Simulation summary

GeAl2O4 (space group Ama2), Si substituting for Al, 1 in 12; HSE06; a-axis length 8.137 Å; b lattice parameter 9.635 Å; unit-cell edge length c 4.983 Å; average bond length at the dopant site (4 nearest neighbors) 1.628 Å; relative change in volume per atom 0.704 %
TlSe-type TlS; PBEsol; mean atomic volume 25.3 Å³/atom [measured: volume 25.76 Å³/atom (diffraction)]
RhTaBaO6 (space group P312), Cl atom occupying an O lattice site (Cl_O), x_Cl = 16.7%; r2SCAN; a-axis length 5.445 Å; unit-cell edge length c 5.944 Å; average bond length at the dopant site (2 nearest neighbors) 2.551 Å; relative change in volume per atom 7.976 %
SnCd2GeAs4 (space group I-42m); PBEsol; lowest ω_opt(Γ) (< 0 if imaginary) 42.06 cm-1
CdMgTe2(11-20) (space group R3m), 6.9 Å thin film; HSE12; EA 3.16 eV
HgF2 (space group Fm-3m), (110) surface, 3.9 Å film; HSE06; calculated E_gap 3.28 eV
Ir3PtGe4 (space group Pm), neutral Ir vacancy (site 1 of 3), 32-atom cell, from the pure elements; BLYP (remark: doubtful: it includes the strain energy of another functional's geometry); defect formation enthalpy ΔHf -0.28 eV
TiZrMg2N4 (space group P2/m), neutral Zr vacancy (V_Zr), supercell size: 48 atoms; mTASK (remark: doubtful: the moment doesn't fit the electron count, so bands are partly filled on this k-mesh); net spin magnetisation per cell 3.854 μB; largest on-site spin moment 0.573 μB
IrAsTe(010) (space group P2_1/c), 12.3 Å thin film; r²SCAN+SOC (remark: doubtful: it includes the strain energy of another functional's geometry); surface energy γ 1.26 J/m²
CaAgSb (space group Pnma); PBEsol0; calculated E_gap 0.96 eV
CeMg (space group Pm-3m); PBEsol (remark: doubtful); spin polarisation of the electronic states near the Fermi level 64.78 %; largest on-site spin moment 0.441 μB [measured: ordered moment 1.85 μB (CsCl type, for Ce, 4.2 K)]
Ni3Mg(0001) (space group P6_3/mmc), 4.1 Å thin film; SOGGA; work function 4.17 eV
BaIn2Ga (space group Amm2), (010) surface, 7.6 Å film; HSEsol; calculated E_gap 0.00 eV
AlIr2TiY(100) (space group I-4m2), 6.0 Å thin film; r²SCAN+SOC; work function 3.87 eV
Au9Mg2 (space group C2/m); EAM (force field); VRH shear modulus G 23.04 GPa; Hill Young's modulus EH 65.32 GPa; ν_VRH 0.417; aggregate compressional wave velocity VP 3.216 km/s; isotropic aggregate VS 1.210 km/s; θD from the mean sound velocity 157.6 K
InZn5Zr6(001) (space group Immm), 13.1 Å thin film; r²SCAN+SOC; work function 3.96 eV